Computed values

orthorhombic La₂Pb₃Pt (Imm2, #44) | hybrid DFT (HSE06) | formation energy from the elements: -0.6 eV per atom
HP1-S₂Si (P2₁/c, #14), +2.4% strain applied along the [010] axis | r2SCAN+D3(BJ) (remark: without LO-TO splitting) | ω_max(Γ): 604 cm^-1 [experimental value: unstrained S2Si (bulk chain structure of edge-sharing tetrahedra, Ibam): highest zone-centre phonon 630 cm⁻¹ (Raman)]
rhombohedral BeCd₂S₈Zn₅ (R3m, #160) | DFT (PBEsol) | harmonic mean of the directional hole effective masses: 0.495 m0 | modulus of rigidity (Hill average): 29.19 GPa | Hill-averaged Young's modulus: 77.39 GPa | elastic stiffness constant C11: 114.7 GPa | elastic stiffness constant C12: 51.28 GPa
tetragonal ordered CdS₀.₄Se₀.₆ (I-4m2, #119) | Stillinger-Weber (force field) | mean atomic volume: 27 Å3/atom
monoclinic Ag₂Bi₂Cs₃Rb (Pm, #6) | DFT (PBEsol) | θD from the mean sound velocity: 95.82 K | harmonic mean of the directional hole effective masses: 2.905 m0
rhombohedral Au₃BaSi (R3m, #160) | DFT (r2SCAN) | lattice parameter along the a axis: 6.802 angstrom | lattice constant c: 8.736 angstrom | theoretical density: 10.77 g/cc | average nearest-neighbour interatomic distance: 2.627 angstrom
orthorhombic ordered CaS₀.₂₅Se₀.₇₅ (Cmmm, #65), (001) plane strained biaxially by -1.2% | DFT (PBEsol) | static relative permittivity: 12
TiSe2Br2 (C2/m), on the lattice of ZrSe2Br2 | evGW@r2SCAN | calculated bandgap energy: 2.5 eV
PtTe2 (P-3m1) | DFT (r2SCAN) | lattice parameter along the a axis: 4.046 angstrom | theoretical density: 9.559 g/cc | average nearest-neighbour interatomic distance: 2.706 angstrom [experimental value: a = 4.02, c = 5.21 Å (CdI2 type (C6)), density 10.16 g/cm³ (moncheite)]
orthorhombic MgO₃Zr (Imma, #74) | DFT (PBEsol) | mean atomic volume: 12 Å3/atom
hexagonal GeHfPd (P-6m2, #187) | RPA@r2SCAN | formation energy from the elements: -0.7 eV per atom
orthorhombic Al₃GaN₅Y (Imm2, #44) | DFT (r2SCAN) (remark: without LO-TO splitting) | ω_max(Γ): 796 cm^-1
rhombohedral Pb₂S₃SeSn₂ (R-3m, #166) | DFT-LDA | lowest zone-center optical phonon frequency (negative if imaginary): 30.08 cm^-1
YGaH6 (R-3m), +1% biaxial strain in the (0001) plane | HISS | calculated bandgap energy: 0.0 eV
tetragonal AuGa₂La₃ (P4/mmm, #123) | PET-OMat-S (machine-learned potential) (remark: without LO-TO splitting) | ω_max(Γ): 129 cm^-1
monoclinic Co₃NiRh₂ (C2/m, #12), +1% strain applied along the [001] axis | TM | magnetic moment: 1.3 Bohr magnetons per atom
MnPbAl2 (I4/mmm), on the lattice of MnGaAl2 | LAK | magnetic moment: 0.7 Bohr magnetons per atom
cubic Al₃Ti, ε_biax = +1% in the (001) plane, all other strains zero | DFT (PBEsol) (remark: without LO-TO splitting) | ω_max(Γ): 342 cm^-1
orthorhombic Ta₃Zn₂Zr (Fmm2, #42) | DFT (r2SCAN) | λ: 0.963 | mean free path le of conduction electrons at 300 K: 1.980 nm
rhombohedral ordered In₀.₅Ga₀.₅S (R3m, #160), ε_biax = -3% in the (0001) plane, all other strains zero | SevenNet-l3i5+D3(BJ) (machine-learned potential) | E_strain: 17.88 meV atom⁻¹ | average of the two in-plane principal stresses (tension taken as positive): -4.385 GPa
monoclinic SbScSe₃ (P2₁/m, #11) | DFT (PBEsol) | mean atomic volume: 27 Å3/atom
monoclinic AlGaLi₂Mg₂O₆ (C2, #5) | hybrid DFT (HSE06) | theoretical density: 4.133 g/cc | average nearest-neighbour interatomic distance: 1.969 angstrom | lattice parameter along the a axis: 4.951 angstrom | unit-cell parameter b: 8.836 angstrom | lattice constant c: 4.950 angstrom | angle β between the conventional lattice vectors a and c: 108.7 degrees
rhombohedral ordered Sn₀.₅Si₀.₁₂₅Ge₀.₃₇₅ (R3m, #160) | HISS | calculated bandgap energy: 0.0 eV
InSbS3 (Cmc21), on the lattice of InAsS3 | HSE06+D3(BJ) | calculated lowest direct bandgap: 1.754 eV
hexagonal NbS₂Se₂Sn (P-6m2, #187), P = 1 GPa | r2SCAN+D3(BJ) | change in cell volume: -2.421 %
B2 AlNi, +3% shear deformation between [110] and [001] | DFT-LDA (remark: without LO-TO splitting) | ω_max(Γ): 334 cm^-1
trigonal C₄Hf₂SnTi (P3m1, #156) | AM05 (remark: doubtful: it includes the strain energy of another functional's geometry) | formation energy from the elements: 0.0 eV per atom
2H-S₂W (P6₃/mmc, #194) | DFT-LDA | calculated bandgap energy: 0.9 eV [experimental value: band gap 1.4 eV (bulk, indirect)]
monoclinic NbZn (P2₁/m, #11), at the lattice parameters of MoZn | hybrid DFT (HSE06) | density of states within about 0.2 eV of the Fermi energy: 0.453 states/eV per atom
Hf3ZrO8 (Pm) | DFT (PBEsol) | formation energy from the elements: -3.5 eV per atom
Mn2SiSe4 (Cmmm) | HISS | magnetic moment: 0.0 Bohr magnetons per atom
B7P2N3Sb2 (R3m) | DFT (r2SCAN) | lowest zone-center optical phonon frequency (negative if imaginary): -44.16 cm^-1